First-principles data

crystal  space group  method  remark  result  measured
orthorhombic PbBi₂S₄  Pnma, No. 62  r2SCAN meta-GGA  it relaxed far from the starting structure  formation energy -0.50 eV/atom  -
zinc blende aluminum monophosphide  -  MS2  without LO-TO splitting  highest zone-center phonon frequency 452 cm-1  zone-centre TO phonon = 54.5 meV (zincblende)
IrAs3  Im-3  r2SCAN0  -  volume 18.8 Å³/atom  volume = 18.97 Å³/atom (diffraction)
orthorhombic BaCoF₄  Cmc2₁, No. 36  PBE+D3  -  spin moment of Co 2.49 μB  ordered moment = 3.4 μB (for Co, 4.7 K)
α-MnS  Fm-3m  PBE0  -  calculated band gap 3.66 eV  -
orthorhombic ytterbium dichloride (YbCl₂)  Pbca, No. 61  r2SCAN meta-GGA  -  lattice constant a 6.647 Å; lattice constant b 13.002 Å; lattice constant c 6.896 Å  a = 6.7, b = 13.18, c = 6.96 Å (diffraction, on the paper's own axes)
orthorhombic silicon(IV) selenide  -  r2SCAN0  -  calculated least direct gap 4.11 eV  -
C15 TaV₂  -  revTPSS  -  spin moment of Ta 0.00 μB; spin moment of V 0.00 μB  -